First-principles data

- ordered Mg0.5Zn0.5O (No. 38): GGA-PBEsol unit-cell edge length a 4.245 angstrom, lattice constant b 4.246 angstrom, lattice parameter c 12.72 angstrom
- Ni2Cu2N (No. 123): GGA-PBEsol max. atomic spin moment ms 0.226 μB
- ordered In0.5Al0.5GaO3 (No. 146): PBE+D3(BJ) (remark: doubtful) directionally averaged hole effective mass (harmonic mean) 1.659 mₑ
- 2H-SnS2 (No. 164), sheet, 2 layers thick: PET-OMAD-S+D3(BJ) (machine-learned potential) cleaving energy 0.52 J m⁻²
- Sb2SeTe2 (No. 160), sheet, 2 layers thick: HSEsol (remark: doubtful) IP 4.63 eV
- 4H-Ag (P63/mmc), (10-10) surface, 5.1 Å film: EAM (force field) surface energy γ 0.65 J m⁻² [expt.: Ag (Fm-3m): mean surface energy 1.14 J/m² (crystal-vapour)]
- SrCaOsH6 (F-43m), (110) surface, 5.2 Å film: HSE06@PBE electron affinity χ 1.48 eV
- ScInYN3 (No. 164), C-for-N substitution (next to 6 In), x_C = 5.56%: LDA (VWN) (remark: doubtful: the moment doesn't fit the electron count, so bands are partly filled on this k-mesh) net spin magnetic moment per cell 0.875 μB, max. atomic spin moment ms 0.241 μB
- MnGa2Se4 (No. 121), neutral antisite Ga on the Mn sublattice, 28-site supercell: GGA-PBE (remark: doubtful: the moment doesn't fit the electron count, so bands are partly filled on this k-mesh) net spin magnetic moment per cell 4.593 μB, max. atomic spin moment ms 4.044 μB
- HfTaMoNb2C5 (No. 44): PET-MAD-S 1.6 (machine-learned potential) (remark: doubtful: the cell and its end members may not have kept one structure) E_mix (ref. HfTa2Nb2C5 and HfMo2Nb2C5, both Imm2) -3.480 meV atom⁻¹
- ordered PbZr0.5Ti0.5O3 (No. 99): GGA-PBEsol volume 13.5 Å³/atom
- Cu2H2OS (No. 6), +0.8% biaxial strain in the (001) plane, indexed on the ordered cell: GGA-PBE theoretical energy gap between occupied and unoccupied states 0.000 eV
- TiIrSi2 (No. 11): r2SCAN meta-GGA unit-cell edge length a 4.684 angstrom, lattice constant b 3.982 angstrom, lattice parameter c 6.164 angstrom, crystal density 8.688 g/cc, mean NN distance 2.435 angstrom, β (conventional cell) 99.93 °
- Si3Ge2Sn (No. 156), neutral H in an interstitial position, 24-site supercell: HSE06 hybrid DFT theoretical maximum gap around the Fermi energy 0.323 eV, theoretical energy gap between occupied and unoccupied states 0.000 eV
- Co, (001) film, about 14 Å thick, with Rh for the outermost Co: GGA-PBEsol density of electronic states g(E) within roughly 0.2 eV on either side of the Fermi level 1.428 states/eV per atom, spin polarisation near the Fermi level -36.32 %, max. atomic spin moment ms 1.692 μB
- Hf6CoNi3Si6 (No. 8): r²SCAN+rVV10 volume 14.9 Å³/atom
- GaNbC2 (No. 186), (10-10) slab, 8.9 Å thick: GGA-PBEsol IP 3.10 eV
- tetra-auricupride (AuCu), (1 1 0) slab, 8.1 Å thick: DFT-LDA electron work function 5.30 eV
- TiWSi4 (No. 22), (1 1 0) slab, 6.0 Å thick: optB86b-vdW (remark: doubtful: it includes the strain energy of another functional's geometry) surface energy γ 2.69 J m⁻²
- ordered Sc0.4In0.4Al0.2N (No. 12): GGA-PBEsol (remark: without LO-TO splitting) highest Γ-point phonon frequency 630 cm-1
- alpha-quartz SiO2 (P3221), (0001) surface, 5.5 Å film: HSE06@PBE theoretical energy band gap 5.40 eV [expt.: SiO2 (P3221): optical gap 8.5 eV (the onset of absorption, not the exciton's peak, at 80 K, by optical absorption, on a single crystal)]
- BiPO4 (No. 63): GGA-PBEsol unit-cell edge length a 6.995 angstrom, lattice constant b 6.349 angstrom, lattice parameter c 7.187 angstrom, crystal density 6.325 g/cc, mean NN distance 1.690 angstrom, minimum atomic pair distance r_min 1.543 angstrom [expt.: BiPO4 (P21/m): density 6.323 g/cm³]
- FeCoNi (No. 107), (1 0 0) slab, 4.9 Å thick: BLYP density of electronic states g(E) within roughly 0.2 eV on either side of the Fermi level 1.167 states/eV per atom, spin polarisation near the Fermi level -71.59 %, max. atomic spin moment ms 2.877 μB
- InGaAlSb3 (Cm), (010) surface, 6.6 Å film: GGA-PBEsol mean NN distance 2.681 angstrom, extent of the slab's atomic coordinates along the surface normal 4.892 angstrom, minimum atomic pair distance r_min 2.635 angstrom
- BAlAs2 (No. 156): SevenNet-0 (machine-learned potential) highest Gamma-point phonon wavenumber of the calculated cell 526.5 cm-1
- SrF2 (No. 62), O-for-F substitution (3-fold site), substituted fraction x = 1/16: GGA-PBEsol unit-cell edge length a 6.277 angstrom, lattice constant b 3.754 angstrom, lattice parameter c 7.428 angstrom, mean dopant-site bond length (CN = 3) 2.665 angstrom, relative change in volume per atom 0.352 %
- tetragonal PtS, (1 0 1) slab, 18.1 Å thick: r2SCAN meta-GGA mean NN distance 2.295 angstrom, extent of the slab's atomic coordinates along the surface normal 16.52 angstrom, minimum atomic pair distance r_min 2.227 angstrom
- ordered LiTa0.5Nb0.5O3 (No. 148), neutral Nb vacancy, relative to the pure elements, supercell of 40 atoms: GGA-PBEsol formation energy 18.50 eV
- CdZn4S5 (I-4m2): Stillinger-Weber (force field) G_VRH 26.16 GPa, E_Hill 70.32 GPa, elastic stiffness c11 121.0 GPa, elastic stiffness c12 48.97 GPa, elastic stiffness c13 58.03 GPa, elastic stiffness c33 104.0 GPa
- LaRh2B2C (No. 139): GGA-PBEsol volume 12.7 Å³/atom
- gamma-SnF2 (P41212): GGA-PBEsol volume 17.4 Å³/atom [expt.: SnF2 (P212121): volume 18.11 Å³/atom (diffraction)]
- Pt3NiSi4 (No. 11), (0 1 0) slab, 3.5 Å thick: GGA-PBEsol density of electronic states g(E) within roughly 0.2 eV on either side of the Fermi level 0.386 states/eV per atom